Simulation summary

* LaOSe in Cmce: DFT (r2SCAN) magnetic moment 0.00 μB/atom
* IrSiAs3 in Pc: DFT (r2SCAN) theoretical density 8.01 g/cm3, energy above the convex hull of competing phases 124 meV per atom, cohesive energy 4.38 eV/atom
* MgCo in Fd-3m: DFT (r2SCAN) average volume per atom 15.2 A^3/atom [experimental value: volume = 15.57 Å³/atom (diffraction)]
* CuIrTe2 in P-3m1: DFT (PBEsol) intrinsic (phonon-limited) resistivity along the easy transport direction at 300 K 22.92 μΩ cm, maximum-to-minimum directional resistivity ratio 1.42, electron-phonon resistivity at 77 K in the Ziman approximation 5.07 μΩ cm, temperature coefficient of resistivity (TCR) due to electron-phonon scattering at 300 K 0.347 % per K, τ_Drude(300 K) 15.0 fs, unscreened plasma energy ħω_p calculated with the PBEsol functional 3.58 eV
* SnO2 in Pbcn: hybrid DFT (HSE06) E_form -1.67 eV/atom [experimental value: SnO2 (tetragonal, P42/mnm): formation enthalpy = -581 kJ/mol (293 K)]
* ordered Ge0.75Si0.25O2 in P32: DFT (r2SCAN) compression modulus 42 GPa
* LiMgTa2S4Cl in P-6c2, temperature: 300: Boltzmann equation in r2SCAN mean fractional phonon linewidth ⟨Γ/ω⟩ at T = 300 K from r²SCAN 2.0 %
* NiPdSi2 in Pmc21: DFT (r2SCAN) computed energy gap 0.00 eV
* Ba4MgTiNb2O12 in R-3m: DFT (r2SCAN) E_form -3.26 eV/atom
* cuprite Cu2O(111) slab: DFT (r2SCAN) ionisation energy 4.96 eV [experimental value: ionisation energy = 5.62 eV (cuprite, simple cubic, (111) face, 300 K, photoemission with 6 eV laser light)]
* CO2 in R-3m: r2SCAN+rVV10 magnetic moment 0.00 μB/atom
* LiBO2 in I-42d: an optimally tuned hybrid computed energy gap 11.10 eV [experimental value: LiBO2 (P21/c): optical gap = 7.56 eV (vacuum-UV transmission cutoff)]
* YCo2Si2 in I4/mmm: DFT (PBEsol) intrinsic (phonon-limited) resistivity along the easy transport direction at 300 K 9.67 μΩ cm, maximum-to-minimum directional resistivity ratio 1.80, electron-phonon resistivity at 77 K in the Ziman approximation 1.44 μΩ cm, temperature coefficient of resistivity (TCR) due to electron-phonon scattering at 300 K 0.399 % per K, τ_Drude(300 K) 22.5 fs, unscreened plasma energy ħω_p calculated with the PBEsol functional 3.98 eV
* LiTb2Ir2 in Immm: r2SCAN+rVV10 average volume per atom 19.5 A^3/atom
* columbite-type CaNb2O6: DFT (r2SCAN) theoretical density 4.72 g/cm3, energy above the convex hull of competing phases -34 meV per atom, cohesive energy 6.66 eV/atom [experimental value: density = 4.72 g/cm³]
* Hf2Co2SnSb in P-4m2: DFT (r2SCAN) theoretical density 10.68 g/cm3, energy above the convex hull of competing phases 36 meV per atom, cohesive energy 5.17 eV/atom, N(E_F) 1.04 per eV per atom
* Sr2BeSi2O7 in P-421m: r2SCAN, of the electrons alone, at long wavelengths birefringence Δn 0.024, refr. index 1.679
* Zn2Pt2SnO8 in Pnnm: hybrid DFT (HSE06) computed energy gap 2.76 eV
* CdZnAl4O8 in F-43m, wavelength: 213, thickness: 1000, diameter: 30, bias: 2, gap: HSE06, bands: semilocal: AMSET (on r2SCAN's bands) μ_n (photodiode) 206.9 cm²/(V s), μ_p in the photodiode 14.7 cm²/(V s)
* Cs5NiO2(O2)2 in P1: r2SCAN+U, from the elastic constants compressional wave speed in the polycrystal 2.93 km s⁻¹, v_t (polycrystal) 1.41 km s⁻¹, Debye characteristic temperature from elastic data 156 K
* GaHf2TaO8(001) slab in I-42m: DFT (r2SCAN) surface energy σ 1.16 J m-2
* ordered Ga0.75Al0.25Sb in P-43m: r2SCAN+rVV10 compression modulus 56 GPa
* TiBeSi in Pnma: DFT (r2SCAN) average volume per atom 12.3 A^3/atom
* LiZnTiVN4(010) slab in Pc: DFT (r2SCAN) ionisation energy 4.36 eV